GGA-PBEsol predicts that Y4KGe5 [Cmcm] has an atomic volume of 24 Å³ per atom.

LDA gives Pt4CuAl [Cm] a shear modulus μ of 83 GPa and an elastic modulus of 226 GPa.

HSE predicts that enargite-type copper selenophosphate has a calculated band gap of 1.1 eV. In the lab, Cu3PSe4 (Pmn21) shows a band gap of 1.35 eV (optical band gap).

r²SCAN+rVV10 predicts that PbCaTe2 [R-3m] has a heat of formation of -1.2 eV/atom.

r²SCAN+rVV10 predicts that the WZ indium monoarsenide (21-30) surface has a surface energy σ of 0.6 J/m2. Experimentally, InAs (F-43m) has a surface energy of 0.43 J/m² (single crystal, (110) face, indentation).

r²SCAN gives AgTaO3 (silver tantalate) [R-3] a volumetric mass density of 8.23 g/cm3 and an E_coh of 6.08 eV/atom. In the lab, AgTaO3 (perovskite type) shows a density of 9.244 g/cm³ (X-ray cell volume).

HSE predicts that InScMgS4 [Imma] has a calculated band gap of 2.6 eV.

r²SCAN predicts that Zn3TaN4 [Pmn21] has a largest site-resolved magnetic moment of 0.20 μB, a saturation magnetization of 0.12 T, an abs(P(EF)) of 81 % and an E(lowest non-FM order) − E(FM) of 5 meV per magnetic atom.

r²SCAN+rVV10 gives the Sn11Mg4Te16 (201) surface [P4/mmm] a surface energy σ of 0.4 J/m2.

HSE gives InSiAsO6 [P312] a calculated band gap of 4.7 eV.

r²SCAN+U gives Fe3Pb4O8Cl [P4/mbm] an atomic volume of 15 Å³ per atom. When Fe3Pb4O8Cl (P4mm) is measured, the volume is 14.70 Å³/atom (diffraction).

r²SCAN+rVV10 gives the Co4P3S (011) surface [Pm] a surface energy σ of 1.1 J/m2.